Computed values

At the PET-OMAD-S (machine-learned potential) level, BaFMgP (P4/nmm) shows a V/N of 21.7 Å³ per atom.
According to DFT-HSE06, CdPb4S4Se (R3m) has a V/N of 25.8 Å³ per atom.
At the optB88-vdW level, Ag5Sr (P6/mmm) (-3% biaxial strain parallel to (11-20)) shows a V/N of 21.4 Å³ per atom. In the lab, unstrained Ag5Sr (P6/mmm) shows a volume of 21.29 Å³/atom (diffraction).
At the r²SCAN+rVV10 level, TaRu2Pt (I-4m2) shows a V/N of 14.7 Å³ per atom.
According to SevenNet-l3i5 (machine-learned potential), Bi2OSe2 (Cmc21) has a V/N of 25.1 Å³ per atom.
According to DFT-r2SCAN, AgHfLi2NaS4 (P-42m) has a V/N of 24.5 Å³ per atom.
At the PET-OMat-S (machine-learned potential) level, AlCoNiTi (F-43m) shows a V/N of 12.6 Å³ per atom.
According to DFT-PBEsol, FeRh2In (P4/mmm) (-1.5% uniaxial strain along [100]) has a V/N of 14.6 Å³ per atom.
At the DFT (LDA) level, Hf3S4Se2 (Cm) shows a V/N of 21.3 Å³ per atom.
At the DFT-HSE06 level, CaNi2SrZn (Imm2) shows a V/N of 21.0 Å³ per atom.
According to DFT (LDA), ordered Cd0.25Hg0.25Zn0.5S (Cm) has a V/N of 21.5 Å³ per atom.
At the SG4 level, Cu4Zn2Si2Se5S3 (P1) shows a V/N of 19.4 Å³ per atom.